Simulation summary

With hybrid DFT (HSE06), we obtain for Bi$_{7}$MnSb$_{24}$Se$_{48}$ in Cm a calculated E$_{g}$ of 0.00 eV. With hybrid DFT (HSE06), we obtain for Al3BC3 in P63/mmc a calculated E$_{g}$ of 2.63 eV. Calculations on La$_{3}$RhSn$_{2}$ in Pnma with r2SCAN+rVV10 yield a calculated E$_{g}$ of 0.00 eV. Calculations on C$_{5}$Hf$_{5}$Nb in C2/m with DFT (r2SCAN) yield a calculated E$_{g}$ of 0.00 eV. With DFT (r2SCAN), we obtain for C$_{3}$Hf$_{2}$Nb in C2/c (no spin) a calculated E$_{g}$ of 0.00 eV. Calculations on Si$_{31}$Ta in Cm with hybrid DFT (HSE06) yield a calculated E$_{g}$ of 0.72 eV. With HSE06+D3, we obtain for scheelite-type BaO$_{4}$W in I4$_{1}$/a a calculated E$_{g}$ of 6.41 eV. With hybrid DFT (HSE06), we obtain for O$_{7}$Pb$_{2}$Y$_{2}$ in Fd-3m a calculated E$_{g}$ of 2.35 eV. With hybrid DFT (HSE06), we obtain for AgGaSe$_{3}$Zn in I-42d a calculated E$_{g}$ of 1.53 eV. With r2SCAN+rVV10, we obtain for N$_{3}$SrW in P1 a calculated E$_{g}$ of 1.37 eV. Calculations on ScTe$_{3}$ in P2$_{1}$/m with hybrid DFT (HSE06) yield a calculated E$_{g}$ of 0.00 eV. With hybrid DFT (HSE06), we obtain for AgCdCuSe$_{4}$Si in I-4 a calculated E$_{g}$ of 1.41 eV. With HSEsol, we obtain for As$_{7}$In$_{32}$P$_{24}$Ru in P1 a calculated E$_{g}$ of 1.35 eV. With hybrid DFT (HSE06), we obtain for CuHg$_{2}$InS$_{4}$ in I-42m a calculated E$_{g}$ of 0.67 eV. With hybrid DFT (HSE06), we obtain for Mg5Se4S in Cmc21 a calculated E$_{g}$ of 3.69 eV. Calculations on Cd$_{4}$O$_{5}$Zn in Cmc2$_{1}$ with hybrid DFT (HSE06) yield a calculated E$_{g}$ of 1.29 eV. Experimentally, Cd0.8Zn0.2O (alloy, Fm-3m) has an optical gap of 2.52 eV (film, Optical gap). Calculations on Li4CrO5 in C2/c with hybrid DFT (HSE06) yield a calculated E$_{g}$ of 2.56 eV. Calculations on Sr4HfO6 in R-3c with r2SCAN0 yield a calculated E$_{g}$ of 6.48 eV. Calculations on N$_{11}$Sc$_{3}$Si$_{6}$ in P4bm with hybrid DFT (HSE06) yield a calculated E$_{g}$ of 3.69 eV. Calculations on O$_{9}$S$_{2}$Zn$_{3}$ in C2/c with hybrid DFT (HSE06) yield a calculated E$_{g}$ of 5.74 eV. With hybrid DFT (HSE06), we obtain for Cd$_{4}$S$_{3}$Te in I-42m a calculated E$_{g}$ of 1.79 eV. Calculations on BiO$_{3}$Sc in C2/c with hybrid DFT (HSE06) yield a calculated E$_{g}$ of 3.87 eV. With G0W0 with spin-orbit coupling, we obtain for NaCl-type SeSr a calculated E$_{g}$ of 3.89 eV. Experimentally, SeSr (Fm-3m) has a band gap of 3.81 eV (NaCl type, single crystal, 2 K, indirect, X conduction band to Gamma valence band). With hybrid DFT (HSE06), we obtain for Cu2ZnSnTe3Se in Cm a calculated E$_{g}$ of 0.38 eV.